ordered Ba0.5Sr0.5PbS2 (No. 10); LDA; atomic volume 26.8 Å³ per atom
ordered Sn2.5Si0.5C2 (No. 8), under 8 GPa pressure; r2SCAN; atomic volume 16.0 Å³ per atom
ordered MoTaS1.5Te2.5 (No. 156); r²SCAN+rVV10; atomic volume 23.3 Å³ per atom
C3H20Cl2N2O5Pt (No. 2), under 1 GPa pressure; rVV10; atomic volume 8.6 Å³ per atom [measured: C3H20Cl2N2O5Pt (P-1) at ambient pressure: volume 9.32 Å³/atom (150 K, diffraction)]
ordered Mg0.25Zn0.75Se0.5Te0.5 (No. 25); PET-OMat-S+D3(BJ) (machine-learned potential); atomic volume 26.3 Å³ per atom
Hf4AuCuC2 (P-6m2); r2SCAN; atomic volume 15.8 Å³ per atom
TeAsBr (C2/m); r²SCAN+D3(BJ); atomic volume 28.6 Å³ per atom
NaLaTi2O6 (No. 123), +1.6% axial strain in the [110] direction; MACE-MPA-0 (machine-learned potential); atomic volume 12.0 Å³ per atom
fergusonite GdNbO4, -2% axial strain in the [010] direction; r2SCAN; atomic volume 12.6 Å³ per atom
Nb3Co4Ge4 (No. 71); r2SCAN; atomic volume 13.8 Å³ per atom
CuNbO3 (P21/c); r2SCAN; atomic volume 11.1 Å³ per atom [measured: CuNbO3 (C2/m): volume 13.54 Å³/atom (diffraction)]
LuCr2Ga2 (No. 139); MACE-MPA-0 (machine-learned potential); atomic volume 16.9 Å³ per atom
ordered Ba0.5Sr0.5TiO3 (No. 123); PBEsol; atomic volume 12.2 Å³ per atom
Zr8Pt4Zn3Hg (Immm), +1.5% biaxial strain in the (001) plane; PBEsol; atomic volume 18.2 Å³ per atom
Mn4FePtNi4 (No. 99); MACE-MPA-0 (machine-learned potential); atomic volume 12.7 Å³ per atom
UCo4Ga (No. 216); LDA; atomic volume 12.3 Å³ per atom
Se (C2221); LDA (remark: doubtful: it relaxed to a cell whose proportions differ from the given one's by over 8%); atomic volume 24.6 Å³ per atom [measured: Se (P21/c): volume 29.25 Å³/atom (150 K, diffraction)]
CsCl-type NiMn, -2% axial strain in the [001] direction; PBEsol; atomic volume 11.8 Å³ per atom [measured: unstrained NiMn (Pm-3m): volume 13.23 Å³/atom (diffraction)]
Sc4PtPd2Zn (R-3m); HISS+SOC; atomic volume 18.1 Å³ per atom
Ni8GaGe2 (No. 71); PBEsol; atomic volume 11.5 Å³ per atom
AuTlI4 (No. 12), under 0.5 GPa pressure; r2SCAN; atomic volume 40.1 Å³ per atom
YScZnIn (No. 216); r2SCAN; atomic volume 22.6 Å³ per atom
ordered Rb0.25Li0.75GaH (No. 6); SevenNet-0 (machine-learned potential) (remark: doubtful: it relaxed to a cell whose proportions differ from the given one's by over 8%); atomic volume 18.9 Å³ per atom
rhombohedral Bi2Se3 (R-3m), +1.5% uniaxial strain along [1-100]; r²SCAN+D3(BJ); atomic volume 29.1 Å³ per atom [measured: unstrained Bi2Se3 (R-3m): volume 28.38 Å³/atom (diffraction)]